{"compound": "SnHgSeTe", "space_group": "R3m", "method": "LDA", "volume [Å³ per atom]": 26}
{"compound": "Sb2S2Te", "space_group": "I41md", "method": "MACE-MPA-0+D3(BJ) (machine-learned potential)", "remark": "doubtful: it relaxed to a cell whose proportions differ from the given one's by over 8%", "volume [Å³ per atom]": 29}
{"compound": "LuAgSe2", "space_group": "P212121", "method": "PET-OMat-S+D3(BJ) (machine-learned potential)", "volume [Å³ per atom]": 23}
{"compound": "TiTaMoAl9", "space_group": "Fmm2", "method": "MACE-MPA-0 (machine-learned potential)", "volume [Å³ per atom]": 15}
{"compound": "PbCuOS", "space_group": "Pmmm", "method": "MACE-MPA-0 (machine-learned potential)", "volume [Å³ per atom]": 19}
{"compound": "CaMgAsCl", "space_group": "Pmm2", "method": "PET-OMat-S (machine-learned potential)", "volume [Å³ per atom]": 25}
{"compound": "Co4NiSi10", "space_group": "C2/m", "system": "uniaxially strained by +1.6% along [001]", "method": "PET-OMat-S (machine-learned potential)", "volume [Å³ per atom]": 13}
{"compound": "Sn5OS4", "space_group": "I4/mmm", "method": "MACE-MPA-0 (machine-learned potential)", "volume [Å³ per atom]": 24}
{"compound": "SnMoS3Se", "space_group": "P3m1", "system": "P = 1.5 GPa", "method": "rVV10", "volume [Å³ per atom]": 21}
{"compound": "BaGaAlTe4", "space_group": "I222", "method": "LDA", "volume [Å³ per atom]": 33}
{"compound": "24R-zinc(II) sulfide", "system": "-1.5% (11-20) biaxial strain", "method": "Stillinger-Weber (force field)", "volume [Å³ per atom]": 20, "experiment": "unstrained ZnS (P63mc): volume 19.81 Å³/atom (diffraction)"}
{"compound": "Tm3Ni13B2", "space_group": "P6/mmm", "method": "PBE", "volume [Å³ per atom]": 13}
{"compound": "rock-salt zirconium mononitride", "space_group": "Fm-3m", "method": "rVV10", "volume [Å³ per atom]": 12, "experiment": "volume 11.99 Å³/atom (diffraction)"}
{"compound": "rock-salt boron nitride", "method": "MACE-MPA-0 (machine-learned potential)", "volume [Å³ per atom]": 5, "experiment": "BN (F-43m): volume 5.91 Å³/atom (diffraction)"}
{"compound": "Ta3VO10", "space_group": "Amm2", "system": "-1.6% (001) biaxial strain", "method": "PET-OMAD-S (machine-learned potential)", "volume [Å³ per atom]": 16}
{"compound": "CaZn2P2", "space_group": "P-3m1", "system": "-3% (10-10) biaxial strain", "method": "MACE-MPA-0+D3(BJ) (machine-learned potential)", "volume [Å³ per atom]": 18, "experiment": "unstrained CaZn2P2 (P-3m1): volume 19.31 Å³/atom (diffraction)"}
{"compound": "Cd4S3Se", "space_group": "R3m", "system": "+1% biaxial strain in the (0001) plane", "method": "Stillinger-Weber (force field)", "volume [Å³ per atom]": 26}
{"compound": "MoCu", "space_group": "P4/nmm", "method": "LDA", "volume [Å³ per atom]": 13}
{"compound": "HfSnS4", "space_group": "R-3m", "method": "PBE", "volume [Å³ per atom]": 22}
{"compound": "wurtzite InP", "space_group": "P63mc", "method": "PET-OMAD-S (machine-learned potential)", "volume [Å³ per atom]": 25, "experiment": "InP (F-43m): volume 25.03 Å³/atom (diffraction)"}
{"compound": "GeSe2 (germanium diselenide)", "space_group": "P-3m1", "method": "LDA", "volume [Å³ per atom]": 21}
{"compound": "Ru (ruthenium metal)", "space_group": "Fm-3m", "method": "PBEsol", "volume [Å³ per atom]": 13, "experiment": "Ru (P63/mmc): volume 13.55 Å³/atom (diffraction)"}
{"compound": "In5ScN6", "space_group": "P31m", "method": "PET-OMat-S (machine-learned potential)", "volume [Å³ per atom]": 16}
{"compound": "NbZrO4", "space_group": "P4/mmm", "system": "uniaxially strained by +2.4% along [110]", "method": "MACE-MPA-0 (machine-learned potential)", "volume [Å³ per atom]": 11}
{"compound": "Cr2CN", "space_group": "P-6m2", "method": "PBEsol", "volume [Å³ per atom]": 8}
{"compound": "WMo3S8", "space_group": "P-6m2", "system": "uniaxially strained by +0.75% along [11-20]", "method": "PET-OMat-S+D3(BJ) (machine-learned potential)", "volume [Å³ per atom]": 18}
{"compound": "antifluorite Li2Te", "space_group": "Fm-3m", "system": "at 6 GPa", "method": "r²SCAN", "volume [Å³ per atom]": 20, "experiment": "Li2Te (Fm-3m) at ambient pressure: volume 22.93 Å³/atom (diffraction)"}
{"compound": "RbSrInP2", "space_group": "P-4m2", "method": "PBE", "volume [Å³ per atom]": 38}
{"compound": "Mg2Sn2GeO8", "space_group": "C2/m", "method": "rigid-ion Morse (force field)", "volume [Å³ per atom]": 12}
{"compound": "MgCoO2", "space_group": "R-3m", "method": "PET-OMat-S (machine-learned potential)", "volume [Å³ per atom]": 10}
{"compound": "Ga2SeS", "space_group": "R3m", "method": "PBE+D3(BJ)", "volume [Å³ per atom]": 23}
{"compound": "VAlO3", "space_group": "R32", "system": "uniaxially strained by +1% along [11-20]", "method": "MACE-MPA-0 (machine-learned potential)", "volume [Å³ per atom]": 10}